Simulation summary

Q: What does DFT (r2SCAN) give for Ba2HfPdO6 (space group Fm-3m, no. 225) (remark: without LO-TO splitting)?
A: The highest-frequency Γ mode without LO–TO splitting is 756 cm^-1.

Task: estimate the DFT (r2SCAN) result for TiWCu (space group P4/nmm, no. 129) (+2.4% equibiaxial strain in (110)).
Answer: bulk resistivity at room temperature 16.3 micro-ohm cm

Task: estimate the DFT (r2SCAN) result for Ga2Al2N3P (space group Cmm2, no. 35) (ε_biax = +1.5% in the (001) plane, all other strains zero) (remark: without LO-TO splitting).
Answer: highest-frequency Γ mode without LO–TO splitting 590 cm^-1

Q: What does hybrid DFT (HSE06) give for La4Pt2SiGe5 (space group Fmm2, no. 42)?
A: The E_f is -1.06 eV per atom.

Task: estimate the hybrid DFT (HSE06) result for CuGa3P2S2 (space group P-4m2).
Answer: V/N 19.7 Å³ per atom

Task: estimate the DFT (r2SCAN) result for NbRuCu2 (space group P4/mmm).
Answer: in-plane ρλ product 7.572 10⁻¹⁶ Ω m² and ρλ product along [001] 15.10 10⁻¹⁶ Ω m²

Q: What does DFT (r2SCAN) give for Sr5ZnO6 (space group C2/m, no. 12) (remark: doubtful: two programs disagree under PBEsol)?
A: The reciprocal of the direction-averaged inverse hole effective mass is 0.959 m_0.

Task: estimate the r2SCAN-L result for monocalcium aluminate (space group P2_1/m, no. 11) (uniaxial [100] strain of -2.4%).
Answer: V/N 10.2 Å³ per atom
When unstrained CaAl2O4 (P21/c) is measured, the volume is 12.73 Å³/atom (diffraction).

Q: What does DFT (PBEsol) give for Sr2La2Ag2SeS5 (space group Cm, no. 8) (remark: doubtful)?
A: The total (electronic + ionic) dielectric constant is 16.6.

Q: What does r2SCANh give for Ga2AlPAs2 (space group Cm)?
A: The theoretical energy gap is 2.24 eV.

Task: estimate the hybrid DFT (HSE06) result for Ga2AlP2As (space group Cm) (-0.8% uniaxial strain along [100]).
Answer: theoretical energy gap 2.10 eV

Task: estimate the hybrid DFT (HSE06) result for AuIn3As2Te2 (space group P-4m2, no. 115).
Answer: theoretical minimum direct band gap 0.155 eV

Q: What does DFT (PBEsol) give for Y3PtAg2 (space group P4/mmm)?
A: The V/N is 22.1 Å³ per atom.

Q: What does DFT (PBEsol) give for B2NP (space group P-4m2, no. 115) (uniaxial [001] strain of +1%)?
A: The V/N is 8.7 Å³ per atom.

Q: What does hybrid DFT (HSE06) give for MgZnIn (space group F-43m, no. 216)?
A: The E_f is -0.06 eV per atom.

Task: estimate the AM05 result for NbTi2SiC4 (space group P3m1, no. 156).
Answer: electronic DOS in a window of about ±0.2 eV centered on the Fermi energy 0.324 states/eV per atom

Q: What does DFT (r2SCAN) give for Sn5Si2C (space group P3m1) (at 4 GPa)?
A: The ΔV/V is -5.817 %.

Q: What does DFT (PBEsol) give for BaCaBiAsO6 (space group R3, no. 146)?
A: The V/N is 13.7 Å³ per atom.

Task: estimate the r2SCAN+SOC result for ordered Zr0.75Ti1.25N (space group Imm2, no. 44).
Answer: electronic DOS in a window of about ±0.4 eV centered on the Fermi energy 0.491 states/eV per atom and excess enthalpy over a mechanical mixture of P42/mnm Zr2N and P42/mnm Ti2N 46.25 meV/atom

Q: What does DFT (PBEsol) give for Rb2HfBr6 (space group I4/m, no. 87)?
A: The elastic stiffness constant C33 is 13.75 GPa, the elastic stiffness constant C44 is 4.79 GPa, the Poisson's ratio (Voigt–Reuss–Hill average) is 0.322, the isotropic aggregate V_P is 1.954 km s⁻¹, the speed of sound (shear waves, polycrystal) is 1.002 km s⁻¹ and the Debye temperature Θ_D from the average sound velocity is 104.0 K.

Q: What does SCAN give for LiTaOsGe (space group F-43m, no. 216)?
A: The conduction-band effective mass is 0.36 m_0.

Q: What does hybrid DFT (HSE06) give for Sr4GeS5 (space group I4, no. 79)?
A: The theoretical minimum direct band gap is 3.534 eV.

Q: What does hybrid DFT (HSE06) give for Ba4Cd2Sb3P (space group Cm, no. 8)?
A: The E_f is -1.00 eV per atom.

Task: estimate the DFT (r2SCAN) result for vanadium disilicide (space group Fddd, no. 70) (-1.5% equibiaxial strain in (100)).
Answer: electronic DOS in a window of about ±0.2 eV centered on the Fermi energy 0.440 states/eV per atom, elastic strain energy 8.242 meV/atom and avg. in-plane stress (+ = tension) -7.284 GPa

Q: What does rVV10 give for CuBiW2O8 (space group P1, no. 1) (remark: doubtful: it includes the strain energy of another functional's geometry)?
A: The E_f is -1.91 eV per atom.

Task: estimate the DFT (PBEsol) result for V4Pd (space group I4/mmm, no. 139) (remark: without LO-TO splitting).
Answer: highest-frequency Γ mode without LO–TO splitting 310 cm^-1

Task: estimate the RPA@PBEsol result for iron platinum (space group P4/nmm, no. 129) (remark: doubtful: it includes the strain energy of another functional's geometry).
Answer: E_f -0.20 eV per atom
When FePt (P4/mmm) is measured, the formation enthalpy is -45.9 kJ/mol (give or take 0.02).

Q: What does DFT (LDA) give for Na2LiInBr2Cl4 (space group P1) (-0.8% uniaxial strain along [100])?
A: The elastic strain energy is 0.160 meV/atom and the uniaxial tensile stress (negative in compression) is -0.266 GPa.

Q: What does GFN1-xTB (tight binding) give for GeSiC (space group P3m1, no. 156) (under 12 GPa pressure) (remark: without LO-TO splitting)?
A: The highest-frequency Γ mode without LO–TO splitting is 722 cm^-1.

Q: What does DFT (r2SCAN) give for Cu2GeSe3 (space group Cmc21)?
A: The V/N is 21.6 Å³ per atom.
Experiment gives Cu2GeSe3 (Cc) a volume of 21.48 Å³/atom (293 K, diffraction).

Q: What does DFT (r2SCAN) give for CuGePSe (space group R3m, no. 160)?
A: The minimum optical phonon frequency ω_min at the Γ point (imaginary modes negative) is 64.29 cm^-1.

Q: What does DFT (LDA) give for La2Si (space group Cmcm, no. 63)?
A: The electronic DOS in a window of about ±0.2 eV centered on the Fermi energy is 1.064 states/eV per atom.